DFT results

formula; space group; system; method; remark; result; measured
orthorhombic CrPt5(010) surface; #65; 17.5 Å film; HSE06; -; "DOS within ~0.2 eV of EF 0.628 states/eV per atom; spin polarization near the Fermi level 21.82 %; largest atomic spin magnetic moment 3.376 Bohr magnetons"; -
Hf4TaNb3N8; Pm; neutral Ta-on-Nb antisite (site 1 of 3), 32-atom cell, from the pure elements; HSE06; doubtful: it includes the strain energy of another functional's geometry; formation energy 0.10 eV; -
rhombohedral RuIr3; #166; -; PBEsol; -; cell volume per atom 13.9 Å3/atom; -
In6AlSb7; Imm2; neutral In vacancy (site 3 of 3), 28-atom cell, from the pure elements; LDA; doubtful: it includes the strain energy of another functional's geometry; formation energy 2.77 eV; -
orthorhombic Y6Zn5Al(010) surface; #65; 7.5 Å film; PBEsol; -; electron work function 3.63 eV; -
Hf2Ti2SnS10; C2/m; sheet, 2 layers; r²SCAN+D3(BJ); -; average electron effective mass 0.55 m₀; -
tetragonal Np2Se5; #137; -; MACE-MPA-0 (machine-learned potential); -; cell volume per atom 23.2 Å3/atom; volume 22.57 Å³/atom (100 K, diffraction)
TaPt; Pmma; -; PET-OMat-S (machine-learned potential); -; E_f -0.65 eV atom⁻¹; -
L12 Fe3Pt; Pm-3m; Zn substituting for Pt, 11.1% Zn; PBEsol+SOC; -; "DOS within ~0.4 eV of EF 1.212 states/eV per atom; total magnetic moment per cell 70.77 Bohr magnetons; largest atomic spin magnetic moment 2.553 Bohr magnetons; maximum magnitude of the site-projected orbital moment 0.082 Bohr magnetons"; -
rhombohedral CdZnTe2; #160; substitutional copper on the zinc site, 1 in 7; r²SCAN+D4; -; substitutional energy 1.39 eV; -
tetragonal Ta3Nb4Rh; #123; -; r2SCAN; -; E_f -0.13 eV atom⁻¹; -
rhombohedral Y8NSe3S3; #166; neutral yttrium monovacancy (5-fold site), 30-atom cell; r2SCAN; -; DOS within ~0.4 eV of EF 0.391 states/eV per atom; -